Calculated properties

| Formula | Space group | Case | measured | Theory | Remark | Result |
|---|---|---|---|---|---|---|
| Ca2MgRuO6 | P21/c | at 600 K | - | r²SCAN | - | lattice thermal conductivity 2.8 W/(m K); isotopically pure lattice thermal conductivity 2.8 W/(m K); lattice thermal conductivity in 100 nm grains 2.4 W/(m K); lattice thermal diffusivity 0.82 mm²/s; isochoric heat capacity 3.41 MJ/(m³ K); heat capacity weighted anharmonic linewidth percent of frequency 4.7 |
| Na8UO6 | No. 148 | at T = 600 K | - | r²SCAN+rVV10 | - | lattice thermal conductivity (a) 2.6 W/(m K); lattice thermal conductivity (b) 2.6 W/(m K); lattice thermal conductivity (c) 1.1 W/(m K) |
| Pt2SnSe6 | No. 12 | at T = 600 K | - | r²SCAN+rVV10 | - | lattice thermal conductivity (a) 1.2 W/(m K); lattice thermal conductivity (b) 15 W/(m K); lattice thermal conductivity (c) 8.2 W/(m K) |
| tetragonal ZnP2 | - | at T = 300 K | thermal conductivity 14 W/(m K) (single crystal, 300 K) | r²SCAN | - | lattice thermal conductivity (a) 20 W/(m K); lattice thermal conductivity (b) 20 W/(m K); lattice thermal conductivity (c) 18 W/(m K) |
| colquiriite-type LiCaGaF6 | - | at T = 300 K | - | r²SCAN | - | lattice thermal conductivity 4.0 W/(m K); isotopically pure lattice thermal conductivity 4.0 W/(m K); lattice thermal conductivity in 100 nm grains 3.2 W/(m K); lattice thermal diffusivity 1.4 mm²/s; isochoric heat capacity 2.85 MJ/(m³ K); heat capacity weighted anharmonic linewidth percent of frequency 4.1 |
| Mn3CrO6 | No. 148 | at T = 600 K | - | r²SCAN+U | - | lattice thermal conductivity (a) 3.8 W/(m K); lattice thermal conductivity (b) 3.8 W/(m K); lattice thermal conductivity (c) 3.7 W/(m K) |
| ZnTe6O13 | No. 148 | at T = 300 K | - | r²SCAN | - | lattice thermal conductivity 1.3 W/(m K); isotopically pure lattice thermal conductivity 1.3 W/(m K); lattice thermal conductivity in 100 nm grains 1.1 W/(m K); lattice thermal diffusivity 0.56 mm²/s; isochoric heat capacity 2.29 MJ/(m³ K); heat capacity weighted anharmonic linewidth percent of frequency 4.2 |
| MgTiTeO6 | No. 163 | at T = 300 K | - | r²SCAN | - | lattice thermal conductivity 7.2 W/(m K); isotopically pure lattice thermal conductivity 7.3 W/(m K); lattice thermal conductivity in 100 nm grains 4.9 W/(m K); lattice thermal diffusivity 2.7 mm²/s; isochoric heat capacity 2.67 MJ/(m³ K); heat capacity weighted anharmonic linewidth percent of frequency 2.1 |
| MgGa2SnAs4 | No. 121 | at T = 300 K | - | r²SCAN+rVV10 | - | lattice thermal conductivity 16 W/(m K); isotopically pure lattice thermal conductivity 16 W/(m K); lattice thermal conductivity in 100 nm grains 6.4 W/(m K); lattice thermal diffusivity 10 mm²/s; isochoric heat capacity 1.55 MJ/(m³ K); heat capacity weighted anharmonic linewidth percent of frequency 0.66 |
| HoHO | F-43m | at 600 K | - | r²SCAN | - | lattice thermal conductivity 14 W/(m K); isotopically pure lattice thermal conductivity 14 W/(m K); lattice thermal conductivity in 100 nm grains 9.0 W/(m K); lattice thermal diffusivity 4.9 mm²/s; isochoric heat capacity 2.86 MJ/(m³ K); heat capacity weighted anharmonic linewidth percent of frequency 2.6 |
| spiroffite (Mn2Te3O8) | - | at T = 300 K | - | r²SCAN+U | - | lattice thermal conductivity (a) 2.1 W/(m K); lattice thermal conductivity (b) 1.7 W/(m K); lattice thermal conductivity (c) 2.1 W/(m K) |
| BaMgSn | No. 62 | at T = 300 K | - | r²SCAN | - | lattice thermal conductivity (a) 2.4 W/(m K); lattice thermal conductivity (b) 2.7 W/(m K); lattice thermal conductivity (c) 1.8 W/(m K) |
| Ba3CoSb2O9 | P63/mmc | at 300 K | - | r²SCAN+U | - | lattice thermal conductivity (a) 2.0 W/(m K); lattice thermal conductivity (b) 2.0 W/(m K); lattice thermal conductivity (c) 2.0 W/(m K) |
| Cu2GaAlO4 | No. 164 | at T = 300 K | - | r²SCAN | - | lattice thermal conductivity 39 W/(m K); isotopically pure lattice thermal conductivity 40 W/(m K); lattice thermal conductivity in 100 nm grains 18 W/(m K); lattice thermal diffusivity 13 mm²/s; isochoric heat capacity 2.95 MJ/(m³ K); heat capacity weighted anharmonic linewidth percent of frequency 1.6 |
| MgFe2O5 | No. 63 | at T = 600 K | - | r²SCAN+U | - | lattice thermal conductivity (a) 3.1 W/(m K); lattice thermal conductivity (b) 3.8 W/(m K); lattice thermal conductivity (c) 4.3 W/(m K) |
| Al2CS | No. 122 | at T = 300 K | - | r²SCAN | - | lattice thermal conductivity (a) 62 W/(m K); lattice thermal conductivity (b) 62 W/(m K); lattice thermal conductivity (c) 69 W/(m K) |
| Ba3Sc2O5Te | No. 123 | at T = 300 K | - | r²SCAN | - | lattice thermal conductivity (a) 4.8 W/(m K); lattice thermal conductivity (b) 4.8 W/(m K); lattice thermal conductivity (c) 2.1 W/(m K) |
| Ga5As3Se3 | No. 25 | at T = 600 K | - | r²SCAN+rVV10 | - | lattice thermal conductivity 4.4 W/(m K); isotopically pure lattice thermal conductivity 4.5 W/(m K); lattice thermal conductivity in 100 nm grains 3.0 W/(m K); lattice thermal diffusivity 2.6 mm²/s; isochoric heat capacity 1.72 MJ/(m³ K); heat capacity weighted anharmonic linewidth percent of frequency 1.8 |
| Ca2MnGaO5 | Pnma | at 600 K | - | r²SCAN+U | - | lattice thermal conductivity (a) 2.5 W/(m K); lattice thermal conductivity (b) 2.1 W/(m K); lattice thermal conductivity (c) 2.5 W/(m K) |
| Y2CrSbO7 | No. 74 | at T = 600 K | - | r²SCAN+U | - | lattice thermal conductivity (a) 2.0 W/(m K); lattice thermal conductivity (b) 2.5 W/(m K); lattice thermal conductivity (c) 2.0 W/(m K) |
| AuGaS2 | No. 166 | at T = 600 K | - | r²SCAN | - | lattice thermal conductivity (a) 2.5 W/(m K); lattice thermal conductivity (b) 2.5 W/(m K); lattice thermal conductivity (c) 5.2 W/(m K) |
| CoMn2Ti2S8 | No. 12 | at T = 300 K | - | r²SCAN | metallic, and in good metals electrons carry most of the heat; the lattice part leaves out scattering by electrons, so may be too high | lattice thermal conductivity (a) 1.8 W/(m K); lattice thermal conductivity (b) 3.9 W/(m K); lattice thermal conductivity (c) 2.2 W/(m K) |
| CaNbF7 | P21/m | at 300 K | - | r²SCAN | - | lattice thermal conductivity (a) 1.2 W/(m K); lattice thermal conductivity (b) 1.1 W/(m K); lattice thermal conductivity (c) 1.2 W/(m K) |
| K6MnSe4 | No. 186 | at T = 300 K | - | r²SCAN+rVV10 | - | lattice thermal conductivity 0.98 W/(m K); isotopically pure lattice thermal conductivity 0.99 W/(m K); lattice thermal conductivity in 100 nm grains 0.79 W/(m K); lattice thermal diffusivity 0.79 mm²/s; isochoric heat capacity 1.25 MJ/(m³ K); heat capacity weighted anharmonic linewidth percent of frequency 2.5 |